Simulation summary

compound; space group; system; lab value; theory; remark; result
GeSb2Se2Te2; -; ultrathin sheet; -; rVV10; -; calculated smallest direct gap 0.532 eV
cristobalite-type boron arsenate; -; -; -; HSE06@PBE; -; calculated smallest direct gap 6.704 eV
α-quartz-type iron(III) phosphate; -; -; FePO4 (Pnma): ordered moment = 4.15 μB (for Fe, at 2 K, by neutron diffraction, on a powder); DFT (LDA); not the ground state; largest spin moment on one atom 3.851 μB
Hf2Ga6C; Fm-3m; -; -; DFT-PBEsol; -; density of states within about 0.2 eV of the Fermi level 0.613 states/eV per atom
ilmenite NaSbO3; R-3; +1.2% biaxial strain in the (0001) plane; unstrained NaSbO3 (R-3): volume = 12.92 Å³/atom (diffraction); revPBE; -; volume 14.8 Å³/atom
Si4GeC3; Cm; under uniaxial strain of +1.5% in the [010] direction; -; revPBE; -; density of states within about 0.2 eV of the Fermi level 0.105 states/eV per atom
AlLu4LiSe8; F-43m; -; -; DFT-PBEsol; -; energy of formation -1.58 eV/atom
CdZn2S3; Imm2; -0.5% biaxial strain in the (100) plane; -; HSE06@PBE; -; calculated smallest direct gap 2.615 eV